Calculated properties

A (001) film of CoPt (about 7 Å thick, with Ni for the outermost Pt) was studied in DFT-LDA, where its density of states within about 0.2 eV of the Fermi level equals 1.748 states/eV per atom, its spin polarisation near the Fermi level equals -77.60 % and its largest spin moment on one atom equals 1.646 μB.

The $\mathrm{Ga_{Rh}}$ defect in RhTi$_2$ in I4/mmm (1/9 substitution) was studied in TM (remark: doubtful: it includes the strain energy of another functional's geometry), where its substitution energy equals 1.03 eV.

An isolated sheet of TeSe$_2$ in R$\bar{3}$m (2 layers thick) was studied in PBEsol+D3(BJ), where its computed band gap equals 0.27 eV.

a (110)-oriented Zn$_2$NbMg surface in P4/mmm (thickness t = 8.3 Å) was studied in DFT-LDA (remark: doubtful), where its density of states within about 0.2 eV of the Fermi level equals 0.528 states/eV per atom.

The $\mathrm{S_{N}}$ defect (site 3 of 4) in ordered Hf$_{0.875}$Zr$_{0.125}$N in P$\bar{1}$ (1/16 substitution) was studied in DFT (PBEsol), where its density of states within about 0.4 eV of the Fermi level equals 0.313 states/eV per atom.

Within r2SCAN+SOC, a neutral W vacancy in Rb2WClBr5 in I4mm (36-atom cell, from the pure elements) (remark: doubtful: a missing or small moment may come from starting with too little spin, or none) is found to have a formation energy of 2.38 eV.

The $\mathrm{Al_{Ga}}$ defect in SnGaCo in F$\bar{4}$3m (1/8 substitution) was studied in DFT-LDA (remark: doubtful: it includes the strain energy of another functional's geometry), where its substitution energy equals -0.28 eV.

The (010) surface of ScBi3Se6 in P21/m (8.0 Å film) was studied in DFT (PBEsol), where its computed smallest direct gap equals 0.964 eV.

The $\mathrm{V_{Ti}}^{0}$ defect in Ti$_3$Ge in Pm$\bar{3}$n (periodic cell with 32 atoms) was studied in HISS, where its density of states within about 0.4 eV of the Fermi level equals 0.836 states/eV per atom.

The (100) surface of Ag4Al5 in I4/mmm (17.1 Å film) was studied in r2SCAN meta-GGA (remark: doubtful), where its density of states within about 0.2 eV of the Fermi level equals 0.340 states/eV per atom.

Sn$_2$TaS$_4$Se$_2$ in C2/m was studied in r2SCAN+D3(BJ), where its lattice constant a equals 13.69 Å, its lattice constant b equals 3.592 Å, its lattice constant c equals 8.845 Å, its density equals 5.533 g/cm³, its mean distance to the nearest neighbour equals 2.534 Å and its β of the conventional cell equals 103.5 °.

a (10$\bar{1}$0)-oriented Zn$_6$AuPd$_2$ surface in P$\bar{6}$2m (thickness t = 6.4 Å) was studied in TM, where its density of states within about 0.2 eV of the Fermi level equals 0.415 states/eV per atom.

Within HISS, a (010) thin film of CoFe$_3$Mn (thickness t ≈ 8 Å (ordered-cell indices), Pd substitution at the outermost Mn sites) is found to have a density of states within about 0.2 eV of the Fermi level of 0.306 states/eV per atom, a spin polarisation near the Fermi level of -26.30 % and a largest spin moment on one atom of 3.757 μB.

Within DFT (PBEsol), a (110)-oriented Al$_5$CoRu$_4$ surface in P4/mmm (thickness t = 8.3 Å) is found to have a work function of 4.82 eV.

Cd4GaP7 in P1 (close pair) was studied in HISS, where its computed widest gap near the Fermi level equals 1.036 eV and its computed gap between filled and empty levels equals 1.036 eV.

The $\mathrm{Sn_{i}}^{0}$ defect in Sn$_3$Hf$_5$ in P6$_3$/mcm (periodic cell with 32 atoms) was studied in r2SCAN meta-GGA, where its largest shift of a host atom equals 0.243 Å.

Within r2SCAN meta-GGA, a neutral O interstitial in Ti2TaW2N5 in P3m1 (40-atom cell) is found to have a density of states within about 0.4 eV of the Fermi level of 0.376 states/eV per atom.

a (010)-oriented Ag$_3$Au$_2$ surface in Immm (thickness t = 4.1 Å) was studied in r2SCAN meta-GGA (remark: doubtful), where its work function equals 4.69 eV.

a (001)-oriented VZrGe surface in I4/mmm (thickness t = 7.2 Å) was studied in PBEsol+SOC, where its density of states within about 0.2 eV of the Fermi level equals 0.854 states/eV per atom.

SnLiAs in R$\bar{3}$m was studied in N12, where its shear modulus (Hill average) equals 25.13 GPa, its Young's modulus (Hill average) equals 61.98 GPa, its elastic constant C11 equals 80.17 GPa, its elastic constant C12 equals 33.19 GPa and its elastic constant C13 equals 21.43 GPa.

When BaSi2 (Pnma) is measured, the band gap is 1.24 eV (diffuse reflectance). BaSi$_2$ in Cmmm was studied in DFT (PBEsol), where its computed band gap equals 0.00 eV.

Within r2SCAN meta-GGA, I substituting for Te (site 1 of 3) in Hg6SeTe5 in P2 (1 in 10) is found to have a substitution energy of 0.17 eV.

Within HSE06 hybrid DFT, the (100) surface of BaAuAl2Ge in I4mm (8.9 Å film) (remark: doubtful) is found to have a density of states within about 0.2 eV of the Fermi level of 0.412 states/eV per atom.

AuRb$_3$K$_2$O$_2$Te in Pmm2 was studied in r2SCANh, where its computed band gap equals 2.12 eV.